DFT results

According to r2SCAN+rVV10, In2Te3 (indium sesquitelluride) [Cc, No. 9] has a mass density of 5.64 g/cm³, an energy relative to the most stable decomposition products of -6 meV per atom and a crystal binding energy relative to isolated atoms of 2.96 eV/atom. Experimentally, In2Te3 (F-43m) has a cohesive energy of 2.72 eV per atom (heats of formation). Experimentally, In2Te3 (fcc, F-43m) has a density of 5.78 g/cm³.
According to r²SCAN, the Y2In(111) surface [Pnma, No. 62] has a surface energy of 1.20 J m-2.
According to r2SCAN+rVV10, LiPbInO4 [Imma, No. 74] has a shear modulus of elasticity of 51 GPa and a Young's modulus of 130 GPa.
At the r²SCAN level, SrRh6Sb4 [P-6m2, No. 187] shows a volume of 18.4 Å3/atom.
At the r2SCAN+rVV10 level, the LiCdInSe3(101) surface [P2_1, No. 4] shows an ionisation energy of 6.07 eV.
At the r2SCAN+rVV10 level, SbBr3 [Pnma] shows a K0 of 11 GPa.
At the LDA level, MnP-type PdGe [Pnma] shows a shear modulus of elasticity of 56 GPa and a Young's modulus of 151 GPa.
According to r²SCAN, the (111) surface of TaB [Cmcm] (remark: on (111), C next to Ta, H to B and Ta) has a r2SCAN E_act for CH4_ads dissociation of 0.79 eV, a r2SCAN activation energy for CH4 dissociation from the gas phase of 0.509 eV, a r²SCAN co-adsorption energy of adjacent CH4 fragments of -0.07 eV and a r2SCAN transition-state energy for CH4 dissociation of 0.51 eV.
According to r2SCAN+rVV10, Ag2CuAsSe4 [I-42m, No. 121] has a shear modulus of elasticity of 15 GPa and a Young's modulus of 42 GPa.
At the r²SCAN level, the (001) surface of La2ZnO4 [Cmce] (remark: perhaps lowered by a distortion) shows a surface energy of 0.92 J m-2.
According to r²SCAN, Li2In2SiSe6 [Cc, No. 9] has a hydrogenic donor ionization energy ED of 59.9 meV, a donor Bohr radius of 12.8 Å and an effective static dielectric constant seen by a point charge of 9.5.
According to HSEsol, BiGa15Te8Se32 [I-4, No. 82] has a ΔHf of -0.48 eV/atom.
At the r²SCAN level, Zr5Sn3B [P6_3/mcm, No. 193] shows a shear modulus of elasticity of 82 GPa and a Young's modulus of 199 GPa.
According to G0W0@r2SCAN, Sn2SiSe6 [Ibam, No. 72] has a bandgap calculated with G0W0 of 2.28 eV.
According to r²SCAN, orthorhombic-II hafnium dioxide has a volume of 9.9 Å3/atom. In experiments on HfO2 (P21/c), the volume is 11.53 Å³/atom (diffraction).
According to r²SCAN, K3MnCrO8 [R3m, No. 160] has a K0 of 31 GPa.
At the G0W0 with the Bethe-Salpeter equation (from r2SCAN) level, ilmenite magnesium metastannate shows a lowest direct exciton energy (G0W0+BSE) of 5.20 eV and a calculated Eb of the optical-gap exciton of 0.34 eV.
According to r2SCAN+rVV10, the V3Si2O8(10-1) surface [P2_1/c, No. 14] has an E_vac − EF of 4.93 eV.
At the DD-r2SCANH with spin-orbit coupling level, Ag2ZnSiO4 [Pc, No. 7] shows a lowest direct band-to-band transition energy minus band gap in DD-r2SCANH of 0.11 eV.
At the r2SCAN+rVV10 level, LaY7O12 [C2/c, No. 15] shows a shear modulus of elasticity of 62 GPa and a Young's modulus of 163 GPa.
At the HSE level, CdZn3S4 [P-43m] shows a calculated direct band gap of 2.99 eV and a calculated band gap including spin-orbit coupling of 2.97 eV. Experimentally, Cd0.25Zn0.75S (alloy, P63mc) has a band gap of 3.2 eV (film, optical absorption).
At the r²SCAN level, the Sr3Ag2(10-11) surface [R-3, No. 148] shows a hydrogen adsorption energy calculated with the r²SCAN functional of -0.715 eV, a ΔE_ads(CO) at the r²SCAN level of -1.37 eV and a ΔE(H*) − ΔE(CO*) computed with r2SCAN of 0.66 eV.
At the r2SCAN+rVV10 level, the LiCuIn2Te4(110) surface [I-4, No. 82] shows a depth of the conduction band minimum below the vacuum level in semilocal DFT of 3.91 eV and an ionisation energy I at the semilocal level of 5.17 eV.
According to r²SCAN, the HfRh(210) surface [Pm-3m, No. 221] has a surface energy of 1.90 J m-2.